Simulation summary

Calculations on orthorhombic La₅Bi₄Te [Immm, no. 71] with r2SCAN meta-GGA yield a shear elastic modulus of 30 GPa and a modulus of elasticity in tension of 76 GPa.
Calculations on the (01-15) surface of TlSc4Se3 [R-3m] with r2SCAN meta-GGA yield a surface energy σ of 0.72 J/m^2.
With DD-r²SCANH with spin-orbit coupling, we obtain for MgSiAsP [I212121] a computed bandgap energy of 2.09 eV.
Calculations on tetragonal InPS₄ [I4̄, no. 82] with r²SCAN+rVV10 (remark: no self-trapped carrier was found) yield a hole self-trapping energy of 0.00 eV.
Calculations on a silver interstitial defect (Agᵢ) in c-indium oxide with r²SCAN, against HSE06's band edges yield a trap depth of the deepest defect level, relative to the nearest band edge of 0.85 eV.
Calculations on monoclinic ordered Ga₀.₇₅Al₀.₂₅N [Pm, no. 6] with r2SCAN meta-GGA yield an orientationally averaged coefficient of linear thermal expansion αL at 300 K from fully quasiharmonic r²SCAN calculations of 3.7 ppm/K and a percentage of the positive CTE contribution offset by negative-Grüneisen modes at 300 K (r2SCAN) of 0.00 %.
With r2SCAN meta-GGA, we obtain for LiMoN2 [R3m] a shear elastic modulus of 80 GPa and a modulus of elasticity in tension of 208 GPa.
With r2SCAN meta-GGA, we obtain for the (001) surface of BaY2O4 [Pnma] a surface energy σ of 0.93 J/m^2.
With r2SCAN meta-GGA, we obtain for a (105)-oriented surface of tetragonal Fe₅Al₄Si [P4/mmm, no. 123] an oxygen adsorption energy calculated with the r²SCAN functional of -1.03 eV, a carbon adsorption energy calculated with the r²SCAN functional of 2.59 eV and a r2SCAN-calculated ΔΔE_ads(C − O) of 3.628 eV.
Calculations on monoclinic Mn₆Au(P₃O₁₀)(P₂O₇)₂ [P2₁/m, no. 11] with r²SCAN+U yield an average volume per atom of 11.9 A^3/atom.
Calculations on cubic Ir₄Zn₃Si [Im3̄m, no. 229] with r²SCAN, from the Fermi surface yield a mean plasma energy ħω_p of 6.02 eV.
Calculations on orthorhombic ScRh₃Ga₂ [Cmmm, no. 65] with r2SCAN meta-GGA yield a bulk modulus K of 188 GPa.
Experiment gives Sr2GaSbO6 (I4/m) a band gap of 3.52 eV (powder, 295 K, diffuse reflectance). Calculations on tetragonal Sr₂GaSbO₆ [I4/m, no. 87] with HSE06 hybrid DFT yield a computed bandgap energy of 3.32 eV.
Calculations on trigonal ordered ZnTe₀.₅Se₀.₅ [P3m1, no. 156] with r²SCAN+rVV10 yield an average volume per atom of 25.3 A^3/atom.
When SrMoO3 (Pm-3m) is measured, the formation enthalpy is -2.65 eV/atom (298 K). Calculations on SrMoO3 [C2/m] with r²SCAN+U yield a heat of formation of -2.63 eV per atom.
With r2SCAN meta-GGA, we obtain for a (010)-oriented surface of triclinic lithium pyrophosphate [P1̄, no. 2] a semilocal EA of 0.54 eV and a semi-local DFT ionization potential (IP) of 7.00 eV.
With r2SCAN meta-GGA, we obtain for orthorhombic Sr₂₃YZr₄O₃₂ [Cmmm, no. 65] a computed bandgap energy of 0.00 eV.
Calculations on a (131̄)-oriented surface of monoclinic Pb₇HfSn₈Te₁₆ [C2/m, no. 12] with r²SCAN+rVV10 yield a surface energy σ of 0.36 J/m^2.
With r²SCANh, we obtain for triclinic Zn₁₂TiGe₅O₂₄ [P1, no. 1] a heat of formation of -1.87 eV per atom.
As measured, ZnGeP2 (I-42d) has a hole mass of 0.5 m_e (chalcopyrite). Calculations on chalcopyrite zinc germanium phosphide [I4̄2d, no. 122] with HSE06 with spin-orbit coupling where it matters, averaged at 300 K, over all directions yield an average effective mass of holes with the HSE06 hybrid functional of 0.42 m₀.
Calculations on a neutral N vacancy in Hf4ZrN4 [I4/m] with r2SCAN meta-GGA yield a total magnetic moment difference (cell with one vacancy minus perfect cell) of 0.00 Bohr magnetons.
Calculations on a (211)-oriented surface of tetragonal Ti₃Si₂ [P4/mbm, no. 127] with the study of adsorption in BEEF-vdW (on RPBE's structures) yield a standard deviation of the hydrogen adsorption energy over the BEEF-vdW ensemble of 0.07 eV.
With r2SCAN meta-GGA, we obtain for hexagonal Ti₄AlSiN₂ [P6̄m2, no. 187] a heat of formation of -1.30 eV per atom.
With B3LYP, we obtain for monoclinic Pb₈HfTi₁₅O₄₈ [Cm, no. 8] an average volume per atom of 12.4 A^3/atom.
With r²SCAN's harmonic phonons, and in part a learned potential's expansion of a structure that it relaxed and DFT didn't, we obtain for Sc2In4O9 [P-3c1] a ΔEg(ZPR) with r²SCAN phonons of -391 meV, a band-gap shift ΔEg at 300 K from the static-lattice value, using r2SCAN phonons of -489 meV and a band gap temperature coefficient near 300 K (r2SCAN phonons) of -0.642 meV/K.
With r²SCAN+U+rVV10, we obtain for a (110)-oriented surface of orthorhombic Cu₂FeO₄ [Imma, no. 74] a surface energy σ of 1.23 J/m^2.
Calculations on triclinic Ca₂ZrTiSi₂O₁₀ [P1̄, no. 2] with r²SCAN+rVV10 yield a shear elastic modulus of 73 GPa and a modulus of elasticity in tension of 184 GPa.
Calculations on tetragonal PbAu₂F₈ [I4̄, no. 82] with r2SCAN meta-GGA yield a heat of formation of -1.62 eV per atom.
With r2SCAN meta-GGA, we obtain for a (106)-oriented surface of tetragonal Cu₉SbAs₂S₁₂ [I4̄2m, no. 121] a surface energy σ of 0.33 J/m^2.
With r²SCAN+rVV10, we obtain for rhombohedral La₂SI₂ [R3̄m, no. 166] a computed bandgap energy of 0.00 eV.
Calculations on orthorhombic LiSrYS₃ [Pnma, no. 62] with r2SCAN meta-GGA yield a theoretical density of 3.46 g/cm³, a decomposition energy (negative if stable) of 18 meV per atom and a cohesive energy Ec of 4.94 eV per atom.
Calculations on rhombohedral Ti₂Co₁₁ [R3̄m, no. 166] with r2SCAN meta-GGA yield a maximum local magnetic moment of 1.98 Bohr magnetons, a saturation magnetic polarisation Js of 1.25 T and a Fermi-level spin polarization magnitude of 48 %.